First-principles data

| crystal | space group | system | method | remark | result | measured |
|---|---|---|---|---|---|---|
| F2KN3P2 | No. 157 | - | HSE06 | - | calculated lowest direct bandgap 7.07 eV | - |
| F3RbSn | No. 160 | - | r2SCAN | - | average volume per atom 21 A^3/atom | F3RbSn (P21/c): volume 20.64 Å³/atom (296 K, diffraction) |
| PtRaSb | No. 187 | - | PBEsol | - | electrical resistivity at 300 K 60 micro-ohm cm | - |
| K2O6SbTa | No. 74 | temperature: 300, grain: 20 | r2SCAN | - | κL along the highest-κ direction at 300 K (r2SCAN, BTE) 5.07 W m-1 K-1; κL (avg., isotopically pure, 300 K, r2SCAN-BTE) 4.50 W m-1 K-1; four-phonon contribution to the total scattering rate of heat-carrying phonons at 300 K (BTE, r2SCAN) 14 %; phonon MFP at 50% of cumulative κL at 300 K from the Boltzmann transport equation with r2SCAN 16.7 nm | - |
| AuSr | No. 221 | - | r2SCAN | - | total solar absorptance of a smooth, flat surface 37 %; −Re(ε)/Im(ε) at a wavelength of 633 nm 0.88; reflectance R at λ = 633 nm 56 %; daylight transmittance at a film thickness of 10 nm 66 %; polarization contrast in reflectance at 633 nm 0 points; plasma frequency anisotropy ωp,mid/ωp,max along the principal axes 1 | - |
| orthorhombic dichromium boride | - | - | r2SCAN | - | magnetic moment 0.0 μB per atom | - |
| BiBr2O2Y | No. 99 | - | r2SCAN | - | heat of formation -2.2 eV per atom | - |
| S2SeZr2 | No. 12 | - | r2SCAN, for the best-conducting or the mean polarisation | above a zero of ε1 at 1.75 eV that is too damped to count | Epl of the lowest plasmon mode (best-conducting or average polarization) 19.94 eV | - |
| GeNiSe | No. 14 | - | r2SCAN | - | heat of formation -0.3 eV per atom | - |
| BeLaSi | No. 187 | - | r2SCAN | - | density 4.77 g/cm³; E_hull (compound itself excluded from the hull) -20 meV per atom; cohesion energy 4.75 eV per atom; DOS at the Fermi level 0.34 per eV per atom | - |
| AsBi2NbO8 | No. 82 | - | r2SCAN | - | volumetric elastic modulus 139 GPa; shear modulus G 30 GPa; Young's modulus 84 GPa | - |
| A15 triniobium germanide | - | - | r2SCAN | - | density 8.56 g/cm³; E_hull (compound itself excluded from the hull) 50 meV per atom; cohesion energy 6.13 eV per atom; DOS at the Fermi level 1.34 per eV per atom | density 8.47 g/cm³ (β-W type, X-ray density) |
| Br3GeIn | No. 161 | - | perturbation theory for the dielectric response (r2SCAN) | - | high-frequency dielectric constant ε∞ used in the polaron model 5.86 | - |
| H3Li2Pd | No. 139 | - | r2SCAN | - | magnetic moment 0.0 μB per atom | - |
| Al2Sb2Sn | No. 62 | temperature: 300 | self-consistent phonons (a learned potential corrected by r2SCAN+rVV10, on DFT's structure as the potential relaxed it when warm) | - | minimum static SCPH frequency in the supercell at 300 K with a machine-learned potential corrected to r2SCAN 16 cm-1; static frequency of the softest cell-doubling mode at 300 K (SCPH, r2SCAN-corrected potential) 16 cm-1; static frequency of the lowest Γ-point optical phonon at 300 K from SCPH with an r2SCAN-corrected potential 27 cm-1; anharmonicity score σ^A at 300 K from SCPH using an r2SCAN+rVV10-corrected MLIP 0.19; mean atomic volume at 300 K by SCPH with an r²SCAN-corrected machine-learned force field 30.49 A^3/atom; vibrational free energy at 300 K from SCPH with an r2SCAN-corrected potential -24.2 meV per atom | - |
| BaPd2S4 | No. 11 | - | r2SCAN+rVV10 | - | heat of formation -1.0 eV per atom | - |